At the r2SCAN+rVV10 level, Rh3SbTe in Pmc21 shows a volume of 19.2 Å³ per atom.
According to r2SCAN+rVV10, BaPb2(CO3)2F2 in R-3m has a volume of 13.6 Å³ per atom. In experiments on it, the volume is 14.03 Å³/atom (293 K, diffraction).